## GeMnRb$_2$S$_4$ [#121]
PBEsol results
volume: 24.7 Å3/atom

## CsNa2RhCl6 [R-3]
revTPSS results
remark: doubtful: it includes the strain energy of another functional's geometry
formation enthalpy: -1.42 eV atom⁻¹

## NbCo2Cu [P4/mmm], on the lattice of NbRh2Cu
OFR2 results
DOS within ~0.2 eV of E$_F$: 0.279 states/eV per atom
average Fermi velocity: 3.353 10⁵ m/s
maximum local spin moment: 0.000 μB

## Al$_2$As$_2$GaP [#156], under an applied pressure of 1 GPa
PBEsol+D3(BJ) results
volume: 21.5 Å3/atom

## ordered Cd$_{0.4}$Zn$_{0.6}$O [#166], cell parameters taken from Mg$_2$Zn$_3$O$_5$
r²SCAN results
average nearest-neighbour interatomic distance: 2.088 angstrom
mean Cd-site bond distance (CN = 6): 2.233 angstrom

## ordered Mg$_{0.875}$Zn$_{0.125}$O [#166]
PET-OMat-S+D3(BJ) (machine-learned potential) results
volume: 9.4 Å3/atom

## Al$_3$C$_2$GaO$_2$ [#42], [010] axis strained uniaxially by -0.8%
HSE06 results
computed smallest direct gap: 2.291 eV
strain energy per atom: 0.544 meV/atom
σ$_{uniaxial}$ (tensile > 0): -1.912 GPa

## AlB$_3$N$_4$ [#115]
PBEsol results
computed smallest direct gap: 3.353 eV

## Cu2ZnSiO4 [I-4]
r²SCAN results
formation enthalpy: -1.59 eV atom⁻¹

## Cs2CdS2 [Ibam], +1.6% biaxial strain in the (010) plane, other dimensions held
MS1 results
strain energy per atom: 2.083 meV/atom
mean biaxial stress (tension positive): 0.689 GPa

## Al$_2$Mo$_5$Pt [#115], cell parameters taken from Mo$_5$CuAl$_2$
HSE06 results
computed energy band gap: 0.00 eV

## Au$_3$PdSc$_2$ [#99]
r²SCAN results
volume: 18.0 Å3/atom

## BeSe$_2$Zn [#122]
HSE06 results
volume: 19.9 Å3/atom

## Mg$_2$O$_4$Si [#36], under an applied pressure of 20 GPa
BLYP results
volume: 8.4 Å3/atom
experiment: Mg2O4Si (Pnma) at ambient pressure: volume = 10.34 Å³/atom (diffraction)

## Ta4CO3 [Pm-3m]
HSE06 results
computed energy band gap: 0.00 eV

## CdCu$_2$SSnTe$_3$ [#8]
r2SCAN+D3(BJ) results
mixing energy relative to Cu$_2$CdSnTe$_4$ and Cu$_2$CdSnS$_4$ in the I$\bar{4}$2m structure: 19.36 meV/atom

## AgCuHgS$_4$Sn [#82]
LDA results
lowest optical phonon frequency at Γ (imaginary shown as negative): 34.83 cm^-1

## PPdRu [#216]
LDA results
bulk modulus B$_0$: 250 GPa

## BBaS$_4$Y [#12], cell parameters taken from BaBiBS$_4$
PBEsol results
remark: without LO-TO splitting
highest-frequency Γ mode without LO–TO splitting: 870 cm^-1

## O$_8$SnTi$_3$ [#215]
r²SCAN results
remark: without LO-TO splitting
highest-frequency Γ mode without LO–TO splitting: 785 cm^-1

## CaCu$_2$Si$_2$ [#69]
PBEsol results
speed of sound (shear waves, polycrystal): 3.546 km/s
Debye temperature from elastic wave velocities: 467.6 K

## AuInS$_2$ [#84]
r²SCAN results
formation enthalpy: -0.48 eV atom⁻¹

## AlW [#123]
SevenNet-0 (machine-learned potential) results
lowest optical phonon frequency at Γ (imaginary shown as negative): 68.29 cm^-1

## CuTi$_4$Zn [#123]
MACE-MPA-0 (machine-learned potential) results
bulk modulus B$_0$: 124 GPa